We ran r²SCAN on CaIrO3 in Cmcm (remark: the magnetic order is undecided) and found that its largest atomic moment is 0.41 μB, its magnetisation is 0.00 T, its size of the spin polarisation at Fermi level is 0.0 % and its lead of parallel spins over the best other order is -2.3 meV per magnetic atom. As measured, CaIrO3 (Cmcm) has a saturation moment per atom of 0.008 μB (polycrystal, 5 K, SQUID magnetometry).

When TlCrS2 in R-3m is calculated with r²SCAN (remark: the magnetic order is undecided), the largest atomic moment is 2.83 μB, the magnetisation is 0.42 T and the lead of parallel spins over the best other order is 2 meV per magnetic atom. In the lab, TlCrS2 (phase not stated) shows a saturation moment per atom of 0.497 μB (powder, 3 K).

When hexagonal yttrium monotelluride (YTe) in P6̄m2, no. 187 is calculated with GGA-PBEsol, the largest atomic moment is 0.26 μB, the magnetisation is 0.14 T, the size of the spin polarisation at Fermi level is 15 % and the lead of parallel spins over the best other order is 7 meV per magnetic atom.

We ran r²SCAN on tetragonal Ba₂SrSi in I4̄, no. 82 and found that its largest atomic moment is 0.16 μB, its magnetisation is 0.11 T, its size of the spin polarisation at Fermi level is 88 % and its lead of parallel spins over the best other order is 38.5 meV per magnetic atom.

When LiVSe2 in P63/mmc is calculated with r²SCAN, the largest atomic moment is 1.61 μB and the magnetisation is 0.00 T.

We ran r²SCAN on cubic K₂IrH₆ in Fm3̄m, no. 225 and found that its largest atomic moment is 0.42 μB, its magnetisation is 0.00 T and its lead of parallel spins over the best other order is -259.6 meV per magnetic atom.

We ran r²SCAN on tetragonal TiFeAl₂ in P4/mmm, no. 123 and found that its largest atomic moment is 1.59 μB, its magnetisation is 0.00 T, its size of the spin polarisation at Fermi level is 0.0 % and its lead of parallel spins over the best other order is -18.8 meV per magnetic atom.

We ran r2SCAN+rVV10 on orthorhombic Lu₇Ru₂Te₂ in Imm2, no. 44 (remark: the magnetic order is undecided) and found that its largest atomic moment is 0.17 μB, its magnetisation is 0.05 T and its size of the spin polarisation at Fermi level is 15 %.

We ran r²SCAN on hexagonal Ba₆InN₂ in P6̄m2, no. 187 and found that its largest atomic moment is 0.23 μB, its magnetisation is 0.00 T, its size of the spin polarisation at Fermi level is 0.0 % and its lead of parallel spins over the best other order is -9 meV per magnetic atom.

We ran r²SCAN on Ca2CeSi5 in Amm2 and found that its largest atomic moment is 0.83 μB, its magnetisation is 0.00 T, its size of the spin polarisation at Fermi level is 0.0 % and its lead of parallel spins over the best other order is -40 meV per magnetic atom.

When tetragonal K₃BaMgAu in P4/nmm, no. 129 is calculated with r²SCAN, the largest atomic moment is 0.05 μB, the magnetisation is 0.01 T and the size of the spin polarisation at Fermi level is 17 %.

We ran r²SCAN on monoclinic Y₃Ni₂ in C2/m, no. 12 and found that its largest atomic moment is 0.07 μB, its magnetisation is 0.04 T, its size of the spin polarisation at Fermi level is 19 % and its lead of parallel spins over the best other order is 11 meV per magnetic atom.

When cubic Ba₂TiMoO₆ in Fm3̄m, no. 225 is calculated with r²SCAN, the largest atomic moment is 0.82 μB, the magnetisation is 0.00 T, the size of the spin polarisation at Fermi level is 0.0 % and the lead of parallel spins over the best other order is -79.2 meV per magnetic atom.

We ran r²SCAN on hexagonal LuMn₃B₂ in P6/mmm, no. 191 and found that its largest atomic moment is 2.29 μB, its magnetisation is 1.08 T, its size of the spin polarisation at Fermi level is 37 % and its lead of parallel spins over the best other order is 47 meV per magnetic atom.

When BaFe2As2 in I4/mmm is calculated with r²SCAN, the largest atomic moment is 2.91 μB, the magnetisation is 0.00 T, the size of the spin polarisation at Fermi level is 0.0 % and the lead of parallel spins over the best other order is -279 meV per magnetic atom. In experiments on it, the ordered moment is 0.87 μB (for Fe, in the orthorhombic phase that forms on cooling, at 5 K, by neutron diffraction, on a powder).

When cubic La₃Sn in Pm3̄m, no. 221 is calculated with r²SCAN, the largest atomic moment is 0.18 μB, the magnetisation is 0.08 T, the size of the spin polarisation at Fermi level is 8 % and the lead of parallel spins over the best other order is 1 meV per magnetic atom.